Simulation summary

With MACE-MPA-0 (machine-learned potential), we obtain for FePt2Ni (P4/mmm) (+2.4% uniaxial strain along [001]) an energy difference ΔE with respect to the unstrained lattice of 3.736 meV/atom and an axial stress under uniaxial loading (tensile positive) of 3.942 GPa.
Calculations on NiCo₂Fe₃ (No. 123) with EAM (force field) yield a cell volume per atom of 11.4 Å^3/atom.
Calculations on SnGe (No. 166) with DFT (PBEsol) yield a cell volume per atom of 28.8 Å^3/atom.
With DFT (r2SCAN), we obtain for CuNa₃I₄ (No. 215) a formation energy from the elements of -1.19 eV per atom.
With PBE+D3(BJ), we obtain for a 2D form of arsenous iodide (strained +1% along both in-plane axes) an ionization potential (IP) of 6.25 eV.
Calculations on L12 Cu₃Au with DFT (PBE) yield a mass density of 11.90 g/cc, an avg. NN distance rNN of 2.674 Å, a unit-cell edge length a of 3.782 Å and a mean distance d_avg of the 12 nearest atoms from the Au site of 2.674 Å. As measured, it has a = 3.74 Å (diffraction).
Calculations on Ru₂ScRbO₆ (No. 121) with DFT (PBEsol) yield a unit-cell edge length a of 5.529 Å, a c of 7.500 Å, a mass density of 6.209 g/cc and an avg. NN distance rNN of 2.044 Å.
With DFT (r2SCAN), we obtain for Mn₂HfSr₃O₉ (No. 99) (-2.25% isotropic strain within the (001) plane) a cell volume per atom of 11.9 Å^3/atom.
Calculations on PbTaSe₂ (No. 187) (at a pressure of 2 GPa) with DFT (PBEsol) yield a calculated band-gap energy of 0.00 eV. Experiment gives PbTaSe2 (P-6m2) at ambient pressure a band gap of 0 eV (a metal, no gap).
Calculations on ScHf3 (P63/mmc) (+1.6% uniaxial strain along [0001]) with PET-OMAD-S (machine-learned potential) yield an energy difference ΔE with respect to the unstrained lattice of 2.116 meV/atom and an axial stress under uniaxial loading (tensile positive) of 1.950 GPa.
With DFT-LDA, we obtain for CrMoW₂C₄ (No. 25) (ordered, space group Pmm2, 22% unlike pairs) a D(E) averaged from about 0.4 eV below to about 0.4 eV above EF of 0.243 states/eV per atom.
With DFT (r2SCAN), we obtain for TaGaGe₂ (No. 186) a cell volume per atom of 19.2 Å^3/atom.
Calculations on SnGeO₂ (No. 36) with DFT-LDA yield an electron effective mass of 0.45 m0.
With DFT (r2SCAN), we obtain for Ge₂Si (No. 31) a cell volume per atom of 21.9 Å^3/atom.
With SevenNet-l3i5 (machine-learned potential), we obtain for Ag₂TlAsO₄ (No. 121) a cell volume per atom of 16.8 Å^3/atom.
With PET-OMat-S (machine-learned potential), we obtain for AlBNP (No. 25) (remark: doubtful: it includes the strain energy of another functional's geometry) a formation energy from the elements of 0.18 eV per atom.
Calculations on Ni2PtPd (P4/mmm) with EAM (force field) yield an elastic modulus C44 of 85.22 GPa, a ν (Hill average) of 0.363, a polycrystalline longitudinal elastic wave velocity vl of 4.359 km s⁻¹, an isotropic aggregate VS of 2.022 km s⁻¹ and a Debye temperature from elastic constants of 289.8 K.
With DFT (PBEsol), we obtain for YGa3Al2N6 (P3m1) a mass density of 5.022 g/cc, an avg. NN distance rNN of 1.948 Å, a unit-cell edge length a of 3.233 Å, a c of 15.93 Å and a mean distance d_avg of the 4 nearest atoms from the Y site of 2.166 Å.
Calculations on ZnMg₃O₄ (No. 8) with DFT (r2SCAN) (remark: doubtful: it includes the strain energy of another functional's geometry) yield a formation energy from the elements of -2.64 eV per atom.
With DFT-LDA, we obtain for elemental tin (No. 69) a cell volume per atom of 25.8 Å^3/atom. Experimentally, Sn (I41/amd) has a volume of 27.06 Å³/atom (298 K, diffraction).
With DFT (r2SCAN), we obtain for matlockite-type BaFCl (No. 129) (remark: doubtful) a c of 7.229 Å. Experiment gives it c = 7.225 Å.
Calculations on MgNaAs (No. 129) with DFT (PBEsol) yield a unit-cell edge length a of 4.376 Å, a c of 7.128 Å, a mass density of 2.974 g/cc and an avg. NN distance rNN of 2.777 Å. In experiments on it, a = 4.417, c = 7.13 Å (diffraction).
With RPBE, we obtain for Pd₃PtGe₂Ga₂ (No. 6) (keeping the Pd₃PtGe₂Si₂ lattice) a DOS(EF) of 0.301 states/eV per atom.
With DFT (r2SCAN), we obtain for W (Im-3m) an incompressibility of 321 GPa. In experiments on it, the bulk modulus is 300 GPa (single crystal, from elastic constants).